Computed values

Measurements on AgSbO3 (Fd-3m) find a volume of 13.44 Å³/atom (298 K, diffraction). According to MACE-MPA-0 (machine-learned potential), ilmenite silver antimonate has an atomic volume of 14.3 Å^3/atom. According to DFT (PBE), Pb<sub>2</sub>FeNbO<sub>6</sub> (Pmm2, orthorhombic) has an atomic volume of 14.7 Å^3/atom. At the PET-OMAD-S (machine-learned potential) level, ZrSi<sub>2</sub>O<sub>6</sub> (C222, orthorhombic) shows an atomic volume of 17.1 Å^3/atom. In the lab, unstrained TaN (P-62m) shows a volume of 11.34 Å³/atom (diffraction). At the DFT (PBEsol) level, epsilon-tantalum nitride (P-62m, hexagonal) (biaxial ε<sub>∥</sub> = +3%, (0001) plane) shows an atomic volume of 11.8 Å^3/atom.